{"compound": "Al3 O6 Sc1", "space_group": "R3", "method": "mBJ", "electron effective mass [m_e]": 3.66}
{"compound": "ordered Sn0.25Ge0.25Si0.5O2", "space_group": "Pmmm", "method": "PBEsol", "calculated band gap [eV]": 1.95}
{"compound": "CoNiSi4", "space_group": "R-3m", "system": "+1.5% uniaxial strain along [0001]", "method": "MACE-MPA-0 (machine-learned potential)", "volume [Å³/atom]": 13.2}
{"compound": "β-Si3N4", "space_group": "P63/m", "method": "PET-OMAD-S (machine-learned potential)", "formation energy [eV/atom]": -1.25, "measured": "formation enthalpy -828 kJ/mol, or -1.226 eV/atom (powder, 298.15 K, fluorine combustion calorimetry)"}
{"compound": "ordered In0.4Al0.6P0.4As0.6", "space_group": "Cm", "system": "[001] axis strained uniaxially by +2.4%", "method": "PET-OMAD-S (machine-learned potential)", "volume [Å³/atom]": 24.1}
{"compound": "ordered GaSe0.25S0.75", "space_group": "P3m1", "system": "-2.4% (0001) biaxial strain", "method": "PBE+D3(BJ)", "remark": "without LO-TO splitting", "highest zone-center phonon [cm-1]": 365}
{"compound": "As1 Li1 Mn1 O4", "space_group": "I-4", "system": "[001] axis strained uniaxially by -0.8%", "method": "PBE", "largest spin moment on one atom [μB]": 4.424, "energy relative to the unstrained cell [meV/atom]": 0.080, "uniaxial stress, positive in tension [GPa]": -0.190}
{"compound": "Ag2 Au1 In1", "space_group": "P-6m2", "method": "PBEsol+D3(BJ)", "density of states within about 0.2 eV of the Fermi level [states/eV per atom]": 0.234}